First-principles data

Task: estimate the r²SCAN result for rock-salt GeSe [Fm-3m].
Answer: volume per atom 22.2 Å3/atom
When GeSe (Pnma) is measured, the volume is 22.91 Å³/atom (diffraction).